BeTeO₄ (space group I-4, #82) | LAK (remark: doubtful) | harmonic mean of the directional hole effective masses: 2.430 m0
rock salt ZrC | LDA | E_f: -0.96 eV per atom; vs experiment: formation enthalpy -45 kcal/mol (NaCl type)
HfZrO4 (space group Pc) | HSE06@PBE | computed minimum direct band gap: 6.292 eV
SrC₂-II (space group C2/c, #15), -2% strain applied along the [001] axis | LDA | harmonic mean of the directional hole effective masses: 3.217 m0
AgNiPO₄ (space group Pnma, #62) | r2SCAN | largest on-site spin moment: 1.730 μ_B
ZnO, sheet | revPBE | E_vac − E_VBM: 3.78 eV
ZrNb₇N₈ (space group P2/m, #10) | PBEsol | volume per atom: 10.7 Å³/atom
HfTaSe4, sheet, -3% biaxial strain in its plane | PBE | lowest zone-center optical phonon frequency (negative if imaginary): 69.86 cm^-1
Sc2In2GaN5 (space group Cm) | PBEsol | harmonic mean of the directional hole effective masses: 0.470 m0 | G_VRH: 106.6 GPa | Young's modulus (Voigt–Reuss–Hill average): 270.8 GPa | Poisson's ratio ν_H in the Hill approximation: 0.270 | longitudinal acoustic velocity (polycrystalline average): 7.111 km s⁻¹
WTiSi₂ (space group Pmc2₁, #26), -1% strain applied along the [001] axis | PBE | electronic DOS in a window of about ±0.2 eV centered on the Fermi energy: 0.686 states/eV per atom
ordered GaTe₀.₅Se₀.₅ (space group P-6m2, #187), +1.6% strain applied along the [1-100] axis | PBE+D3(BJ) | avg. transverse strain ε_T: -0.361 %
InGa₂B₂As₅ (space group I-4m2, #119) | PBE | computed minimum direct band gap: 0.257 eV
fcc Pd | LDA | C44: 84.22 GPa | Poisson's ratio ν_H in the Hill approximation: 0.390 | longitudinal acoustic velocity (polycrystalline average): 4.936 km s⁻¹ | transverse elastic wave velocity in the polycrystal: 2.097 km s⁻¹ | elastic Debye temperature θ_D: 292.1 K; vs experiment: C44 71.7 GPa (fcc, 298 K), Poisson's ratio 0.39 (fcc, 298 K, annealed), longitudinal speed of sound 4540 m/s, or 4.54 km/s (fcc, 293 K), transverse speed of sound 1900 m/s, or 1.9 km/s (fcc), Debye temperature 275 K
Al2CoCu (space group P4/mmm), +0.8% uniaxial strain along [110] | MACE-MPA-0 (machine-learned potential) | volume per atom: 12.3 Å³/atom
FePtNi2 (space group Pmma) | PET-OMat-S (machine-learned potential) | G_VRH: 92.86 GPa | Young's modulus (Voigt–Reuss–Hill average): 236.2 GPa | Poisson's ratio ν_H in the Hill approximation: 0.272 | longitudinal acoustic velocity (polycrystalline average): 4.907 km s⁻¹ | transverse elastic wave velocity in the polycrystal: 2.747 km s⁻¹ | elastic Debye temperature θ_D: 393.0 K
HfSSe (space group P3m1, #156) | HSE06 | computed minimum direct band gap: 2.423 eV
ordered Sn₀.₂₅Ge₀.₇₅Te (space group C2/m, #12) | LDA | bulk modulus: 54 GPa; vs experiment: Sn0.25Ge0.75Te (alloy, R3m): bulk modulus 34 GPa (resonant ultrasound spectroscopy at room temperature)
YLuTa₂O₈ (space group C2, #5), +1% strain applied along the [010] axis | PBEsol | harmonic mean of the directional hole effective masses: 1.833 m0 | E_strained − E_unstrained: 0.651 meV atom⁻¹ | uniaxial stress (tension positive): 1.996 GPa
HTT La₂CuO₄, [001] axis strained by +2%, remaining dimensions unchanged | PBEsol | computed bandgap: 0.00 eV
Zr₆FeTe₂ (space group P-62m, #189) | PBEsol | volume per atom: 20.5 Å³/atom
ordered SnS₁.₅Se₀.₅ (space group P3m1, #156), +2% equibiaxial strain in (0001), other strain components zero | GW (G0W0 from PBE) | computed bandgap: 1.46 eV
CuPt-ordered In₀.₅Ga₀.₅P | PW91 | electron effective mass m*: 0.06 m0; vs experiment: In0.5Ga0.5P (partially ordered, R3m): electron mass 0.08 m_e (film, from linear shift of interface free-electron to acceptor line in GaAs/In0.5Ga0.5P heterostructure, magneto-photoluminescence)
ordered Hf₀.₅Zr₀.₂₅Ti₀.₂₅O₂ (space group C222, #21), biaxially strained by +1.2% in the (001) plane | PBEsol | electron effective mass m*: 0.90 m0
La2O2S (space group P-3m1), on the lattice of Ho2O2S | PBEsol | lowest zone-center optical phonon frequency (negative if imaginary): 131.0 cm^-1